Crystal  Symmetry  Case  Method  Calculated electronic band gap [eV]  measured
Rb2PtH6  Fm-3m, No. 225  -  HSE06  5.11  -
LiAg3Ru2O6  C2/m, No. 12  (010) facet, 4.4 Å thick film  HSE06  0.55  bulk LiAg3Ru2O6 (C2/m): band gap 0.1 eV (powder, optical conductivity)